* Zn₃S₂Se [Cm, No. 8]: HSE06@PBE calculated minimum vertical band gap 2.792 eV
* platinum disulfide, freestanding sheet, on the lattice of PtSe2: DFT (PBE) calculated minimum vertical band gap 1.477 eV
* barium zirconate [Cmmm, No. 65], on the lattice of PbZrO3: HSE06@PBE calculated minimum vertical band gap 5.202 eV; vs experimental value: unstrained BaZrO3 (cubic perovskite, Pm-3m): smallest direct gap 4.89 eV (UV-visible transmittance)
* ZrGeSi₂O₈ [C2/m, No. 12]: DFT (PBE) calculated minimum vertical band gap 3.031 eV
* ZrHfSi₂O₈ [I-4m2, No. 119]: optB86b-vdW calculated minimum vertical band gap 4.995 eV
* Cs₅Cl₃Br₂ [Cmmm, No. 65], -1% uniaxial strain along [010]: PBE0@PBE calculated minimum vertical band gap 6.877 eV
* AlIn₂N₃ [P3m1, No. 156]: RPBE calculated minimum vertical band gap 0.402 eV
* fluorite thorium dioxide, +5.4% shear strain between [001] and [110]: DFT (PBEsol) calculated minimum vertical band gap 4.460 eV; vs experimental value: unstrained ThO2 (Fm-3m): band gap 5.75 eV
* calcite-type cadmium carbonate, +4.5% biaxial strain in the (0001) plane, other dimensions held: MS2 calculated minimum vertical band gap 3.403 eV
* GaIn₂P₃ [Imm2, No. 44], -0.75% uniaxial strain along [100]: DFT (PBE) calculated minimum vertical band gap 1.016 eV
* antimony trisulfide, freestanding sheet, +1.6% biaxial strain in its plane: HSE06@PBE calculated minimum vertical band gap 2.095 eV
* InGa3S4 [P3m1], -3% uniaxial strain along [1-100]: HSE06@PBE calculated minimum vertical band gap 2.250 eV
* YSc6GaN8 [Pm]: HSE06 hybrid DFT calculated minimum vertical band gap 1.105 eV
* VGaRb₄F₁₂ [P-3m1, No. 164], +3% uniaxial strain along [0001]: HSE06 hybrid DFT calculated minimum vertical band gap 2.885 eV
* AlGa₅As₆ [Cm, No. 8], +1% biaxial strain in the (001) plane: HSE06@PBE calculated minimum vertical band gap 1.174 eV
* Al₂YbYO₆ [P-3m1, No. 164], +3.6% shear strain between [1-100] and [0001]: PBE0 (remark: 4f levels left out) calculated minimum vertical band gap 6.459 eV